Calculated properties

| compound | space group | case | functional | theoretical direct gap E_g,dir [eV] | measured |
|---|---|---|---|---|---|
| CuKCs4O2S | P4/mmm | - | MS0 | 1.482 | - |
| Cd4Zn2S3Se3 | P3m1 | - | r2SCAN | 1.151 | - |
| ordered ZnS0.6Te0.4 | C2 | uniaxially strained by +1.5% along [010] | LDA | 1.180 | - |
| CdZn2BeTe4 | P-42m | - | HSE06 | 2.276 | - |
| scandium orthotantalate | I-4m2 | - | DD-r2SCANH | 5.437 | - |
| K2RbCsOI2 | I4mm | - | DD-RSH-CAM | 4.326 | - |
| strontium zincate | Pnma | - | r2SCAN | 2.778 | SrZnO2 (Pnma): band gap 3.95 eV (nanostructure, optical absorption edge) |
| ordered Zn0.625Hg0.375S | P3m1 | - | RS-DDH | 1.412 | - |
| Pd2ZrO6 | P-31m | - | AM05+U | 1.137 | - |
| AlBiSb2S6 | R3m | - | M08-HX | 3.237 | - |
| C40 chromium disilicide | - | -0.5% (0001) biaxial strain | PBEsol | 0.556 | unstrained CrSi2 (P6222): smallest direct gap 0.67 eV (optical absorption) |
| SnLiAs | R-3m | - | B1WC | 0.322 | - |